Computed values

1. LiCuSn2 (space group #164): PBE formation energy -0.13 eV per atom
2. lithium niobate-type MgTiO3: PBE formation energy -2.96 eV per atom [experiment: MgTiO3 (R-3): formation enthalpy = -1570 kJ/mol (298 K, Kubaschewski's thermochemical tables)]
3. α-NiS (space group P63/mmc): r2SCAN+rVV10 formation energy -0.44 eV per atom [experiment: formation enthalpy = -92.8 kJ/mol (NiAs type, 298 K)]
4. Sn2CGe (space group #156): MACE-MPA-0 (machine-learned potential) formation energy 0.56 eV per atom
5. InAlGa2S6 (space group Cm): LDA formation energy -0.87 eV per atom
6. rock-salt PbTe (space group Fm-3m): PET-OMAD-S (machine-learned potential) formation energy -0.37 eV per atom [experiment: formation enthalpy = -73.2 kJ/mol (B1, 298 K)]
7. Pb2Mg3As2O2 (space group #139): MACE-MPA-0 (machine-learned potential) formation energy -1.00 eV per atom
8. Pb3ZrNb2O9 (space group Cmm2): MACE-MPA-0 (machine-learned potential) formation energy -2.24 eV per atom
9. Nb3Mo3CoAg (space group #146): PBEsol (remark: doubtful: it includes the strain energy of another functional's geometry) formation energy 0.16 eV per atom
10. ordered K0.5Na0.5TaS3 (space group #123): PBEsol formation energy -0.97 eV per atom
11. TbCo9Si2 (space group I41/amd): PBE formation energy -0.32 eV per atom
12. Sn5Si9 (space group R3m): PET-OMAD-S (machine-learned potential) formation energy 0.14 eV per atom
13. B1 LiBr: PBE+D3(BJ) formation energy -1.83 eV per atom [experiment: formation enthalpy = -350.91 kJ/mol]
14. WNbO4 (space group #113): LAK (remark: doubtful: it includes the strain energy of another functional's geometry) formation energy -2.48 eV per atom
15. ordered Sb0.5As1.5Ga (space group #156): LDA formation energy -0.01 eV per atom
16. SnBi2Sb2Te7 (space group P-3m1): PBE+D3(BJ) formation energy -0.20 eV per atom
17. FeCo2Ni (space group #123): r2SCAN formation energy -0.07 eV per atom
18. ordered Mg0.5Cd0.25Zn0.25Se (space group #12): PBE formation energy -0.80 eV per atom
19. B20 NiSi: PBE formation energy -0.39 eV per atom [experiment: NiSi (Pnma): formation enthalpy = -89.6 kJ/mol (298 K)]
20. Sb2S3 (space group #62): PET-OMAD-S+D3(BJ) (machine-learned potential) formation energy -0.42 eV per atom [experiment: formation enthalpy = -36 kcal/mol (298 K)]
21. PbTiO2S (space group #123): PBEsol formation energy -1.89 eV per atom
22. Ti3AlC2 (space group #194): r2SCAN (remark: doubtful: it includes the strain energy of another functional's geometry) formation energy -0.92 eV per atom
23. ZrTaSi (space group #62): AM05 formation energy -0.81 eV per atom
24. TaMoS4 (space group #6): rev-vdW-DF2 formation energy -1.11 eV per atom